First-principles data

Formula & Symmetry & System & measured & Method & Average volume per atom [Å^3/atom] \\
\hline
Bi2FePdO6 & P-1 & - & - & r2SCAN+U+rVV10 & 14.6 \\
MoOBr$_2$ & No. 15 & - & - & HSE06+D3 & 24.6 \\
NbY$_2$S$_5$ & No. 62 & - & - & r2SCAN+rVV10 & 19.6 \\
SrCoMnN2 & P1 & - & - & DFT (r2SCAN) & 13.9 \\
Pb$_2$PoS & No. 166 & - & - & DFT (r2SCAN) & 31.8 \\
ZnAg$_2$ & No. 164 & without spin polarization & - & r2SCAN+rVV10 & 15.9 \\
CrWF7 & P-1 & - & - & r2SCAN+U+rVV10 & 12.3 \\
CaLaNi & Cmcm & - & - & DFT (r2SCAN) & 29.5 \\
Fe$_5$MgAs$_6$ & No. 11 & - & - & DFT (r2SCAN) & 15.4 \\
BaSbS2F & Pnma & - & - & HSE06+D3 & 23.7 \\
CuSi2 & Pmma & - & - & DFT (r2SCAN) & 16.6 \\
NiCu$_3$O$_6$ & No. 1 & - & - & r2SCAN+U & 9.4 \\
MgV2S4 & Fd-3m & - & - & r2SCAN+rVV10 & 19.0 \\
CdGa2Te4 & R-3m & - & CdGa2Te4 (I-4): volume = 31.32 Å³/atom (diffraction) & optB86b-vdW & 31.8 \\
WZrNiN$_4$ & No. 13 & - & - & DFT (r2SCAN) & 12.1 \\
ReZr$_2$ & No. 63 & without spin polarization & - & DFT (r2SCAN) & 19.8 \\
MnTi2GeO6 & R3 & - & - & r2SCAN+U & 11.7 \\
CHA-type SiO$_2$ & - & - & SiO2 (P3221): volume = 12.54 Å³/atom (diffraction) & r2SCAN+rVV10 & 21.9 \\
VLaP$_2$ & No. 216 & - & - & r2SCAN+rVV10 & 19.9 \\
PtMoO5 & P-1 & no spin & - & r2SCAN+rVV10 & 11.4 \\
Fe$_3$Ag$_5$F$_{14}$ & No. 166 & - & - & DFT (r2SCAN) & 14.0 \\
SnFe$_7$ & No. 229 & - & - & DFT (r2SCAN) & 12.8 \\
W3Ge & Pm-3n & no spin & - & DFT (r2SCAN) & 15.3 \\
Au$_4$NiS$_3$ & No. 6 & - & - & r2SCAN+rVV10 & 18.1 \\